Calculated properties

Hf2N2O in Cmc21 / r2SCAN / formation energy from the elements: -2.2 eV/atom
ZnSiN2 in P3m1 / HSE06@PBE / computed smallest direct gap: 2.232 eV
ordered Sc0.5Ga0.5N in I41/amd / PBEsol (remark: doubtful) / conduction-band effective mass: 0.47 m0
Pb2TiSnO6 in Fm-3m, +1% strain applied along the [001] axis / CHGNet 0.3.0 (machine-learned potential) / E_strained − E_unstrained: 0.627 meV per atom / uniaxial stress (tension positive): 1.441 GPa
ordered Cr2S1.5Se1.5 in R3, [0001] axis strained by +1.6%, remaining dimensions unchanged / SevenNet-l3i5 (machine-learned potential) / E_strained − E_unstrained: 1.027 meV per atom / uniaxial stress (tension positive): 1.125 GPa
ordered In1.5Al1.5NSb2 in P3m1 / PET-MAD-S 1.6 (machine-learned potential) / minimum optical phonon frequency ω_min at the Γ point (imaginary modes negative): 24.78 cm⁻¹
LiAgNiF4 in P4122 / PBE+U / cell parameter a: 6.412 angstrom / lattice parameter c: 8.989 angstrom
fcc Ag / PBE / density of states at the Fermi level: 0.278 states/eV per atom / average electron speed at the Fermi level: 13.92 10⁵ m/s / shear modulus (VRH average): 27.09 GPa / E_VRH: 73.96 GPa / C11: 110.8 GPa / C12: 81.67 GPa [observed: shear modulus 30.3 GPa (293 K, isotropic aggregate), Young's modulus 79 GPa (fcc), C11 124 GPa (single crystal, 300 K), C12 94 GPa (single crystal, 300 K)]